CaTh(PO₄)₂ in Pc, No. 7 / r2SCAN / incompressibility 112 GPa
Zn₇Al in R-3m, No. 166 / r2SCAN / crystal density 6.88 g/cm³ / cohesion energy 1.69 eV/atom / total density of states (TDOS) at EF 0.268 per eV per atom
LiMg4BiSb2 in R-3m / r2SCAN / crystal density 4.44 g/cm³ / E_hull (compound itself excluded from the hull) 22 meV/atom / cohesion energy 2.48 eV/atom
Ruddlesden-Popper Sr₂TiO₄ in I4/mmm, No. 139 / r2SCAN / ε∞ (r2SCAN) 4.55; vs observed: electronic permittivity = 4.5 (powder, infrared reflectivity fit)
LiGe₂S in P-3m1, No. 164 / HSE06 / calculated electronic band gap 0.73 eV
LiMnAs in P4/nmm, No. 129 / r²SCAN+rVV10 / highest hole effective mass in any crystal direction 3.00 m₀ / energy separation to the next band at the valence band maximum 0.00 eV / minimum energy separation to the next conduction band for states near the CBM 0.00 eV / minimum energy spacing between the highest and second-highest valence bands near the band edge 0.00 eV
Hf₂Cu in I4/mcm, No. 140 / PBEsol / ω_log 7.8 meV / defect-free London length λL 82 nm / intrinsic coherence length ξ0 17 nm / superconducting gap variation over the Fermi surface 33 % / electron–phonon coupling constant times mean square phonon energy 141 meV²
Cu3Au-type TiPt₃ / r2SCAN / ΔHf -0.92 eV/atom
beta-Na₃PS₄ / HSE06 / calculated min. direct gap 3.24 eV; vs observed: Na3PS4 (P-421c): band gap = 4.05 eV (powder, UV-vis diffuse reflectance)
NaPb₂SbS₄ in Cm, No. 8 / r²SCAN+rVV10 / magnetic moment 0.00 μ_B/atom
KNO in P2₁/m, No. 11 / r2SCAN / static relative permittivity 6.0
Li₃MoO₄ in Pc, No. 7 / r²SCAN+U / magnetic moment 0.12 μ_B/atom
LuAlGeO₅ in Pbam, No. 55 / r2SCAN / electron effective mass 0.39 m₀
Mg2Pd5CdPb2 in R3m / PBEsol, Reuss's bound at 300 K / PBEsol-calculated K_Reuss at 300 K 103.7 GPa
Nb3TcCo2 in Fmm2 / r2SCAN / V/N 14.7 Å3/atom
KLiTe in P4/nmm / r2SCAN / ion-clamped dielectric constant 4.12
InTaSe₂ in P-6m2, No. 187 / r²SCAN+rVV10, from the optical spectrum / free-carrier plasma frequency ωp 3.55 eV
CsLiMoO₄ in P3c1, No. 158 / r²SCAN+U / magnetic moment 0.00 μ_B/atom
KTh2Te6 in I4/mmm / r2SCAN / solar absorption efficiency of a flat surface 55 % / plasmonic quality factor −ε1/ε2 at 633 nm 0.00 / reflectivity R(λ = 633 nm) 37 % / T_vis (daylight, 10 nm thick film) 59 %
Li₂CoRhO₄ in R-3m, No. 166, treated as non-magnetic / r²SCAN+rVV10 / ΔHf -1.57 eV/atom
SrSiF₆ in R-3, No. 148 / HSE06 / calculated electronic band gap 9.91 eV
CaPb₃ in Imm2, No. 44 / r2SCAN / crystal density 9.04 g/cm³ / cohesion energy 2.94 eV/atom / total density of states (TDOS) at EF 0.61 per eV per atom
Li2ZnCl4 in Pmn21 / DD-r²SCANH with spin-orbit coupling / calculated electronic band gap 8.48 eV
LiMgPS₄ in I-4, No. 82 / TASK / calculated smallest vertical gap minus fundamental gap at the TASK level 0.22 eV